DFT results

[PET-OMat-S (machine-learned potential)] MgHfNiZn [F-43m]: polycrystalline P-wave velocity = 4.428 km s⁻¹, transverse sound velocity vt of the polycrystalline aggregate = 2.333 km s⁻¹, elastic Debye temperature θD = 308.1 K
[r²SCAN] PdNb2 [Fmmm, orthorhombic], (100) surface plane, 9.0 Å thick film: mean nearest-neighbour (NN) spacing = 2.735 angstrom, extent of the slab's atomic coordinates along the surface normal = 7.225 angstrom, separation of the closest pair of atoms = 2.722 angstrom
[HSE06] SnCu7 [Fm-3m, cubic], point defect Sb_Sn, 1 of 4 replaced: electronic DOS in a window of about ±0.4 eV centered on the Fermi energy = 0.224 states/eV per atom
[HISS] CoAs2O6 [P-31m, trigonal] (remark: not the ground state): maximum site-projected spin moment = 2.775 μ_B [measured: ordered moment 2.66 μB (for Co, low-temperature neutron powder diffraction)]